HSE06 hybrid DFT gives BaNH (Pnma) a theoretical least direct gap of 2.48 eV.
DFT-LDA gives Na5C2H3Cl5 (P2/m) a theoretical least direct gap of 4.73 eV.
HSE06 hybrid DFT gives pyrite FeS2 (Pa-3) a theoretical least direct gap of 2.18 eV.
HSE06 hybrid DFT gives NaSnF3 (Pnma, orthorhombic) a theoretical least direct gap of 4.98 eV.
HSE06 hybrid DFT gives NaGaTe2 (I-42d, tetragonal) a theoretical least direct gap of 2.32 eV.
HSE06 hybrid DFT predicts that ThNH (Pnma) has a theoretical least direct gap of 3.46 eV.
HSE06 hybrid DFT gives PbICl (P4/nmm, tetragonal) a theoretical least direct gap of 3.50 eV.
HSE06 hybrid DFT predicts that β-AgAlO2 has a theoretical least direct gap of 2.64 eV.
r²SCAN+rVV10 gives Ca2Sb (I4/mmm, tetragonal) a theoretical least direct gap of 0.19 eV.
HSE06 hybrid DFT predicts that HgZnO2 (R-3m, rhombohedral) has a theoretical least direct gap of 2.31 eV.
HSE06 hybrid DFT gives AgTaO3 (R-3c, rhombohedral) a theoretical least direct gap of 3.50 eV.
HSE06 hybrid DFT gives Be4GaAsTe4 (R3m, rhombohedral) a theoretical least direct gap of 1.42 eV.
As measured, PbVO3Cl (Pnma) has a band gap of 2.25 eV (powder, diffuse reflectance). HSE06 hybrid DFT predicts that PbVO3Cl (P21/c, monoclinic) has a theoretical least direct gap of 2.87 eV.
In the lab, BaBiO2Cl (Cmcm) shows a band gap of 3.71 eV (powder, UV-vis diffuse reflectance). HSE06 hybrid DFT gives BaBiO2Cl (Cmcm, orthorhombic) a theoretical least direct gap of 4.39 eV.
r2SCAN meta-GGA gives Y2Ni2O7 (Fd-3m, cubic) a theoretical least direct gap of 1.06 eV.
HSE06 hybrid DFT gives RbI5 (Cc, monoclinic) a theoretical least direct gap of 2.15 eV.
Experiment gives LaBiOS2 (P4/nmm) a band gap of 1.1 eV (layered BiS2-type, ceramic, 300 K, ultraviolet photoemission). r²SCAN+rVV10 gives LaBiOS2 (P4/nmm) a theoretical least direct gap of 1.02 eV.
Measurements on Al2CO (wurtzite type, P63mc) find a density of 3.09 g/cm³ (X-ray density, x-ray diffraction). HSE06 hybrid DFT gives Al2CO (Pmc21) a theoretical least direct gap of 3.61 eV, a density of 3.08 g/cm³ and an energy above competing phases of 84 meV/atom.
In experiments on CdGa2Se4 (I-4), the smallest direct gap is 2.41 eV (direct, optical absorption). HSE06 hybrid DFT predicts that defect chalcopyrite CdGa2Se4 (I-4) has a theoretical least direct gap of 2.28 eV.
HSE06 hybrid DFT predicts that antifluorite Li2S (Fm-3m, cubic) has a theoretical least direct gap of 5.40 eV.
In the lab, TlHgCl3 (Pnma) shows a band gap of 2.74 eV (single crystal, 292 K, optical absorption edge). r²SCAN+rVV10 predicts that TlHgCl3 (Pnma, orthorhombic) has a theoretical least direct gap of 2.76 eV.
Measurements on CuAlTe2 (I-42d) find a band gap of 2.06 eV (approximate). r²SCAN+rVV10 gives chalcopyrite CuAlTe2 a theoretical least direct gap of 1.70 eV.
r2SCAN meta-GGA predicts that PbAl2O4 (Ama2) has a theoretical least direct gap of 4.23 eV.
r2SCAN meta-GGA gives KSi(CN2)N (Pca21) a theoretical least direct gap of 4.50 eV.
r2SCAN meta-GGA predicts that NaAlF4 (C2, monoclinic) has a theoretical least direct gap of 7.53 eV.
HSE06 hybrid DFT predicts that PbLaBiO6 (P312, trigonal) has a theoretical least direct gap of 3.19 eV.
HSE06 hybrid DFT predicts that KPmF4 (P4/mmm) (remark: 4f levels left out) has a theoretical least direct gap of 9.31 eV.
HSE06 hybrid DFT gives NaTaTe2 (Cm) a theoretical least direct gap of 1.00 eV.
HSE06 hybrid DFT predicts that Ag3NbSe4 (P-43m, cubic) has a theoretical least direct gap of 2.57 eV.
r2SCAN meta-GGA gives Na2Th5(CN2)2N6 (P-3m1, trigonal) a theoretical least direct gap of 2.35 eV.
In experiments on B6As (R-3m), the density is 3.583 g/cm³ (boron carbide type, rhombohedral, 300 K, X-ray). In experiments on B6As (R-3m), the smallest direct gap is 3.46 eV (film, room-temperature spectroscopic ellipsometry). HSE06+D3 predicts that B6As (R-3m) has a theoretical least direct gap of 3.70 eV, a density of 3.71 g/cm³ and an energy above competing phases of -173 meV/atom.
HSE06 hybrid DFT predicts that RbYZnSe3 (Cmcm, orthorhombic) has a theoretical least direct gap of 3.08 eV.